Simulation summary

With PBE, we obtain for GeCO4 [#216] (remark: without LO-TO splitting) a highest phonon wavenumber at q = 0 (without LO–TO splitting) of 1232 cm⁻¹.

Calculations on MoHfN2 [#12] with SevenNet-l3i5 (machine-learned potential) yield a softest optical mode frequency at q = 0 (negative if unstable) of -209.6 cm⁻¹.

Calculations on NbGaC2 [#160] with PBE yield a ρ of 5.612 g/cm^3, an average nearest-neighbour interatomic distance of 2.026 Å, an a-axis length of 3.434 Å, a unit-cell edge length c of 16.22 Å and a mean Nb-site bond distance (CN = 4) of 2.058 Å.

With r2SCAN, we obtain for NiNbGe2Si2 [#5] a mean atomic volume of 14.7 Å^3/atom.

Calculations on ordered Sn0.5Si0.5O2 [#65] (+1% equibiaxial strain in (010)) with HSE06 yield a computed smallest valence-to-conduction band gap at the same k-point of 3.417 eV.

With MACE-MPA-0 (machine-learned potential), we obtain for HfSiC2 [#156] a mean atomic volume of 13.3 Å^3/atom.

Calculations on NbInC2 [#186] with PBEsol yield a mean atomic volume of 15.2 Å^3/atom.

With PBE+U, we obtain for Zr2CaSr2O7 [#107] an orientationally averaged effective hole mass (harmonic average) of 1.394 m0.

Calculations on ScAgGe2O6 [#148] with SevenNet-0 (machine-learned potential) (remark: without LO-TO splitting) yield a highest phonon wavenumber at q = 0 (without LO–TO splitting) of 567 cm⁻¹.

Calculations on Cu2Ni [#225] with PBE yield a softest optical mode frequency at q = 0 (negative if unstable) of 175.8 cm⁻¹.

Calculations on InAlAsBi [#6] with r2SCAN yield a heat of formation of -0.21 eV atom⁻¹.

Calculations on Ga3PtY [#119] with PW91 yield a mean density of states in a window of roughly ±0.2 eV centred on EF of 0.423 states/eV per atom.

With PBE0+D3(BJ), we obtain for SnCdO2 [P4mm] (on the lattice of SnMgO2) a computed VBM–CBM gap of 1.72 eV.

Calculations on SiS2 (silicon disulfide) [#194] with PBE+D3(BJ) yield a mean atomic volume of 17.4 Å^3/atom. Experiment gives SiS2 (I-42d) a volume of 21.34 Å³/atom (diffraction).

With PBEsol, we obtain for spinel Cr2CuSe4 ([001] axis strained uniaxially by -0.8%) a mean atomic volume of 19.0 Å^3/atom. Experimentally, unstrained Cr2CuSe4 (Fd-3m) has a volume of 19.72 Å³/atom (293 K, diffraction).

With revPBE, we obtain for Al5CuAg4 [#187] ([0001] axis strained uniaxially by -2.25%) a mean density of states in a window of roughly ±0.2 eV centred on EF of 0.284 states/eV per atom and a σ_uniaxial (tensile > 0) of -3.830 GPa.